MACE-MPA-0 (machine-learned potential) predicts that monoclinic Sn4Ge9Si3 (Cm, No. 8) has a shear modulus (Hill average) of 27.09 GPa, a Young's modulus (Hill average) of 70.57 GPa, a Poisson's ratio (Hill average) of 0.302, a Vickers hardness (empirical estimate) of 4.091 GPa, a longitudinal speed of sound in a polycrystal of 4.402 km/s and a transverse speed of sound in a polycrystal of 2.343 km/s. In experiments on unstrained SiO2 (C2221), the volume is 15.08 Å³/atom (diffraction). MACE-MPA-0 (machine-learned potential) predicts that orthorhombic tridymite (SiO2) (C2221, No. 20) (+1.2% strain applied along the [100] axis) has a volume of 16 Å³/atom. DFT (LDA) gives rhombohedral Sc2GaAlO6 (R3, No. 146) ((0001) biaxial strain, ε = -3%) (remark: doubtful) a hole mass (harmonic mean over directions) of 4.100 m_e. HSE06@PBE predicts that trigonal Mo4SeTe7 (P3m1, No. 156) (-0.5% strain applied along the [1-100] axis) has a theoretical smallest direct gap of 1.127 eV.